* beta-Mg3As2 (space group P-3m1, trigonal): DFT (PBE) volume per atom 21.6 A^3/atom [observed: Mg3As2 (Pn-3m): volume = 22.70 Å³/atom (diffraction)]
* Sc3CdN (space group Pm-3m, cubic): DFT (r2SCAN) volume per atom 17.7 A^3/atom
* ordered MgTe0.5Se0.5 (space group I-42d, tetragonal): HSE06+D3 volume per atom 28.4 A^3/atom
* Y2Ni9Ga (space group Cmmm): DFT (r2SCAN) volume per atom 13.5 A^3/atom
* SrMg2As2 (space group I4/mmm): DFT (r2SCAN) volume per atom 24.4 A^3/atom
* La2RhI2 (space group P-3m1, trigonal): vdW-DF-cx volume per atom 33.7 A^3/atom
* α-NaMnO2: r2SCAN+U+rVV10 volume per atom 10.6 A^3/atom [observed: volume = 10.70 Å³/atom (diffraction)]
* VCoB8 (space group Fdd2, orthorhombic): DFT (r2SCAN) volume per atom 7.5 A^3/atom